* In$_{2}$PtRhTi$_{2}$ [P-6m2]: MS-PBEl mean atomic volume 16.9 Å³ per atom
* Al$_{5}$Ni$_{4}$Cu [P4/mmm]: DFT (r2SCAN) formation energy from the elements -0.60 eV per atom
* IrGe [Pnma]: DFT (PBEsol) mean atomic volume 15.4 Å³ per atom [measured: volume 15.37 Å³/atom (diffraction)]
* SnZn$_{3}$Te$_{4}$ [I-42m]: MGGAC theoretical energy band gap 0.81 eV
* VTl$_{2}$F$_{6}$ [Fm-3m], +1.6% uniaxial deformation along [111], cell otherwise fixed: MACE-MPA-0 (machine-learned potential) (remark: without LO-TO splitting) highest optical phonon frequency at Γ 575 cm-1
* Ba2CoAuN [P4/mmm]: rev-vdW-DF2 average DOS within approximately ±0.2 eV of the Fermi level 0.481 states/eV per atom
* Pb2SnS2Te [P3m1]: r2SCAN+SOC mean atomic volume 28.4 Å³ per atom
* Ga$_{2}$S$_{2}$Te [I4$_{1}$md], uniaxial [100] strain of +1.5%: hybrid DFT (HSE06) theoretical energy band gap 3.03 eV
* Sr$_{2}$C$_{3}$ [Pnnm]: PBEsol+D3(BJ) formation energy from the elements -0.05 eV per atom
* stannite-type SnCdCu$_{2}$Se$_{4}$, (100) plane strained biaxially by -3.6%: DFT (r2SCAN) unit-cell parameter c 11.06 angstrom, density 5.857 g/cm3, mean nearest-neighbour distance 2.452 angstrom, shortest Se–neighbor distance in the first coordination shell 2.401 angstrom, d$_{max}$ from Se to its first coordination shell 2.645 angstrom, strain along the (100) plane normal 4.702 % [measured: unstrained SnCdCu2Se4 (I-42m): a = 5.834, c = 11.404 Å (experimental column); unstrained SnCdCu2Se4 (tetragonal, I-42m): density 5.77 g/cm³]
* CdGeTeO$_{6}$ [P312]: r2SCAN+rVV10 CBM effective mass 0.28 m_0
* W$_{2}$Sr$_{2}$BaO$_{9}$ [R3m]: DFT-LDA (remark: doubtful: the cell and its end members may not have kept one structure) Ba$_{3}$W$_{2}$O$_{9}$–Sr$_{3}$W$_{2}$O$_{9}$ mixing energy (R-3m endmembers as reference) 5.059 meV per atom